- PdCu5Sn6 (P-3m1): PET-OMAD-S (machine-learned potential) formation energy -0.1 eV per atom
- B1 zinc monoxide, +1.5% (001) biaxial strain: PBE+D3(BJ) energy relative to the unstrained cell 2.940 meV/atom, mean in-plane stress, positive in tension 3.091 GPa
- TaPO5 (C2/c), on the lattice of VPO5: HSE06 calculated smallest direct gap 5.644 eV
- Te3MoO12 (R-3), +1% (0001) biaxial strain: PBE calculated smallest direct gap 1.688 eV
- Tl2Ga2SeTe3 (Fmm2), +1% biaxial strain in the (100) plane: PBEsol energy relative to the unstrained cell 0.825 meV/atom, mean in-plane stress, positive in tension 0.521 GPa
- nickel disilicide (Fm-3m), +3% (001) biaxial strain, out-of-plane dimension fixed: PET-MAD-S 1.6 (machine-learned potential) (remark: without LO-TO splitting) highest zone-center phonon frequency 313 cm⁻¹
- Hf5ZrCN5 (Cm): r²SCAN+rVV10 (remark: doubtful: it includes the strain energy of another functional's geometry) formation energy -2.0 eV per atom
- strontium zirconium trioxide (R3m): PBE volume 15 Å³ per atom [experiment: SrZrO3 (Pnma): volume 13.79 Å³/atom (diffraction)]
- LuScSi2O7 (C2), strained +5.4% in shear between [010] and [001]: r2SCAN energy relative to the unstrained cell 8.597 meV/atom, shear stress 4.255 GPa
- PbSiCSn (P3m1), at 4 GPa: r2SCAN density of states within about 0.4 eV of the Fermi level 0.322 states/eV per atom
- FeTaTe4 (P2/m): PBE calculated band gap 0.0 eV
- indium monophosphide: r²SCAN+D4 Poisson's ratio (Hill average) 0.283, Vickers hardness (empirical estimate) 5.270 GPa, longitudinal speed of sound in a polycrystal 4.926 km/s, transverse speed of sound in a polycrystal 2.711 km/s, elastic Debye temperature 305.7 K [experiment: Poisson's ratio 0.369 (zincblende, 300 K, stress and strain within {111} plane; derived from measured elastic constants, ultrasonic wave velocity), hardness 520 kgf/mm², or 5.1 GPa (zincblende), longitudinal speed of sound 5.16 km/s, transverse speed of sound 3.08 km/s, Debye temperature 321 K (zincblende, 0 K)]
- alpha-germanium(II) telluride (R3m), uniaxial strain ∥ [11-20]: +1%: PBEsol calculated band gap 0.3 eV [experiment: unstrained GeTe (R3m): optical gap 0.8 eV (crystalline, approximate absorption edge, probably Burstein-shifted above the true gap)]
- Ba3Ru2O7 (I4/mmm): MACE-MPA-0 (machine-learned potential) elastic constant C44 47.28 GPa, Poisson's ratio (Hill average) 0.316, longitudinal speed of sound in a polycrystal 5.084 km/s, transverse speed of sound in a polycrystal 2.638 km/s, elastic Debye temperature 357.2 K
- Ni3Sn2Bi2 (C2/m), -1.5% (001) biaxial strain: LDA volume 18 Å³ per atom
- FeSb2S4 (Pnma), at 9 gigapascals: PBEsol (remark: doubtful) lattice constant a 10.53 Å, lattice constant b 3.542 Å, lattice constant c 12.76 Å, density 5.970 g/cm³, mean distance to the nearest neighbour 2.296 Å, shortest distance from Fe to its first shell of neighbours 2.142 Å [experiment: FeSb2S4 (berthierite, Pnma) at ambient pressure: density 4.645 g/cm³ (calculated from X-ray cell); FeSb2S4 (orthorhombic berthierite, Pnma): a = 11.385, b = 3.765, c = 14.147 Å (Pnma setting, powder XRD, on the paper's own axes)]
- ScInAl4N6 (Cm): PBE mean electron effective mass 0.31 electron masses
- GeSe (P63mc): r²SCAN+rVV10 (remark: doubtful: it includes the strain energy of another functional's geometry) energy relative to the R3m structure 179.0 meV/atom
- In2GaAlO6 (R3): revTPSS hole mass (harmonic mean over directions) 1.911 m_e
- half-Heusler MgCuBi, +1.5% (110) biaxial strain: revPBE density of states within about 0.2 eV of the Fermi level 0.200 states/eV per atom, mean Fermi velocity 7.516 10⁵ m/s
- magnesium monoxide, +2.4% (001) biaxial strain, out-of-plane dimension fixed: rigid-ion Morse (force field) energy relative to the unstrained cell 12.39 meV/atom, mean in-plane stress, positive in tension 8.050 GPa
- hexagonal tripotassium bismuthide (P6_3/mmc), cell parameters taken from K3Sb: CHGNet 0.3.0+D3(BJ) (machine-learned potential) lowest optical phonon at the zone centre (negative if imaginary) 27.73 cm⁻¹
- CoCu (Pmm2), -0.75% biaxial strain in the (001) plane: PBE net magnetic moment 0.8 μB per atom
- SnMgO2 (P4mm): LDA (remark: doubtful: the cell is unstable against strain in DFT) elastic constant C11 103.8 GPa, elastic constant C12 84.63 GPa, elastic constant C13 11.74 GPa, elastic constant C33 19.46 GPa, elastic constant C44 -5.92 GPa